Simulation summary

NbTaZr [P3m1] | DFT-PBEsol | cell volume per atom: 19 Å³ per atom
ReTiSe4 [Cmmm] | DFT (LDA) | cell volume per atom: 21 Å³ per atom
Gd2Rh3Al [R-3m], at 7.5 GPa | rVV10+U | cell volume per atom: 18 Å³ per atom
CO2 [Pbcn], at 6 GPa | r2SCAN+D3(BJ) | cell volume per atom: 11 Å³ per atom; vs expt.: CO2 (Pa-3) at ambient pressure: volume = 14.82 Å³/atom (150 K, diffraction)
Co2NiZnZr4 [R-3m] | DFT-r2SCAN | cell volume per atom: 17 Å³ per atom
GeMn3Ta2 [R-3m], spins 120° order | DFT-PBEsol | cell volume per atom: 13 Å³ per atom
Nb2CN [P-3m1], -0.75% biaxial strain in the (10-10) plane | PET-OMat-S (machine-learned potential) | cell volume per atom: 11 Å³ per atom
AgCdY [C2/m] | DFT-PBEsol | cell volume per atom: 22 Å³ per atom